Computed values

Task: estimate the rev-vdW-DF2 result for the lithium beryllium fluoride Li<sub>2</sub>BeF<sub>4</sub> in No. 121.
Answer: volume per atom 11 A^3/atom
When Li2BeF4 (R-3) is measured, the volume is 10.82 Å³/atom (diffraction).

Task: estimate the r²SCAN+rVV10 result for Zn2GaAsTe2 in Imm2.
Answer: E<sub>form</sub> -0.4 eV atom⁻¹

Q: What does r²SCAN+rVV10 with independent particles and HSE06's gap, at long wavelengths give for the cesium scandium gallium bromide Cs<sub>2</sub>ScGaBr<sub>6</sub> in No. 225?
A: The IPA birefringence Δn(0) in the static limit is 0.000 and the n(0) (IPA) is 1.95.

Task: estimate the r²SCAN result for F2 O1 Ti1 in No. 187.
Answer: electronic contribution to the dielectric constant 3.00, lowest optical phonon frequency -35 1/cm, ω<sub>max</sub>(Γ) with LO–TO splitting 981 1/cm, greatest of the three principal refractive indices 1.80 and maximum principal value of the titanium Born effective charge tensor 6.80 e

Q: What does r²SCAN give for the tantalum nickel copper silicide Ta<sub>4</sub>Ni<sub>3</sub>CuSi<sub>4</sub> in No. 6?
A: The calculated density is 11.14 g/cm3, the crystal binding energy relative to isolated atoms is 6.34 eV atom⁻¹ and the DOS at E<sub>F</sub> is 0.436 per eV per atom.

Q: What does r²SCAN give for the potassium niobium oxide KNbO<sub>3</sub> in No. 62?
A: The magnetization M is 0.0 μ_B/atom.

Task: estimate the r²SCAN result for BaGa2Al2 in I4/mmm.
Answer: volume per atom 22 A^3/atom

Q: What does r²SCAN give for H2 Na1 P1 in No. 44?
A: The magnetization M is 0.0 μ_B/atom.

Task: estimate the HSE result for Bi1 O6 Sb1 Sr2 in No. 14.
Answer: E<sub>form</sub> -2.0 eV atom⁻¹

Q: What does the static χ⁽²⁾, static, by perturbation theory give for scheelite ZrGeO<sub>4</sub>?
A: The maximum static SHG coefficient for parallel polarizations is 0.00 pm/V and the powder-averaged static SHG coefficient is 0.00 pm/V.

Q: What does HSE give for Cl2 I1 Li1 in No. 166?
A: The calculated direct band gap is 1.78 eV.

Q: What does r²SCAN give for Li9MgB9 in P-6m2?
A: The magnetization M is 0.0 μ_B/atom.

Q: What does r²SCAN+rVV10 give for NaRaF3 in Pm-3m?
A: The magnetization M is 0.0 μ_B/atom.

Task: estimate the GGA-PBEsol result for Sr4NiPt in R-3m (wavelength: 633, thickness: 10).
Answer: smallest principal plasma frequency ħω_p 2.48 eV, intermediate principal plasma energy normalized to the largest 0.98, optical reflectivity at a wavelength of 633 nm 55 %, LSPR quality factor −ε′/ε″ (λ = 633 nm) 0.46, L* value 75 and a* (+ red, − green) 2

Q: What does r²SCAN give for Ba2YTaO6 in I4/m?
A: The magnetization M is 0.0 μ_B/atom.

Q: What does r²SCAN give for kesterite Cu<sub>2</sub>ZnGeSe<sub>4</sub> (gap: HSE06, wavelength: 954, thickness: 500)?
A: The calculated Kane energy at the minimum direct band gap is 1.81 eV.

Task: estimate the GGA-PBE result for C1 Ge1 Mn3 in No. 166.
Answer: E<sub>form</sub> -0.1 eV atom⁻¹

Q: What does r²SCAN give for the strontium gallium germanide Sr<sub>4</sub>GaGe in No. 8 (nonmagnetic calculation)?
A: The calculated density is 3.52 g/cm3 and the DOS at E<sub>F</sub> is 0.723 per eV per atom.

Q: What does AMSET (r²SCAN's bands fitted to HSE06's, with spin-orbit coupling) give for As7 Cl2 Ga9 S2 in No. 44 (temperature: 300, bands: hse06, carriers: electrons, doping: 19)?
A: The AMSET electron drift mobility at T = 300 K is 603 cm²/Vs, the μ<sub>e</sub> (AMSET, 300 K, second-best axis) is 626 cm²/Vs, the polar optical phonon (POP) fraction of intrinsic electron scattering at 300 K is 95 %, the polar optical phonon scattering rate of electrons in the pure crystal at 300 K is 18.5 per ps, the electron mobility at n = 10¹⁹ cm⁻³ and 300 K (AMSET) is 412 cm²/Vs and the electrical conductivity at an electron concentration of 10¹⁹ cm⁻³ and 300 K (AMSET) is 660 S/cm.

Task: estimate the PBEsol with the coupling to phonons result for YbTl3 in Pm-3m.
Answer: Sommerfeld constant γ 9.05 mJ/(mol K²)

Q: What does r²SCAN give for Ba2 H1 N1 in No. 166?
A: The calculated direct band gap is 1.67 eV.

Task: estimate the HSE result for cubic Pb<sub>2</sub>MgTeO<sub>6</sub>.
Answer: magnetization M 0.0 μ_B/atom

Q: What does r²SCAN give for intermetallic CsLiCd<sub>2</sub>Bi<sub>2</sub> in No. 164 (temperature: 300, doping: 20)?
A: The N<sub>v</sub>*K* for electrons (n = 10²⁰ cm⁻³, T = 300 K) is 2.7, the p-type Fermi surface complexity factor N<sub>v</sub>*K* at 10²⁰ cm⁻³ and 300 K is 8.6, the ratio of the maximum p-type power factor along the best axis to the worst-axis power factor at the same carrier concentration and 300 K is 5.9 and the two-signed thermoelectric power at T = 300 K is 0 uV/K.

Task: estimate the HSE06+D3 result for SnGeI4 in P21.
Answer: calculated direct band gap 1.67 eV, calculated band-gap energy (incl. SOC) 1.51 eV, calculated density 5.18 g/cm3 and ΔE vs. competing phases 45 meV atom⁻¹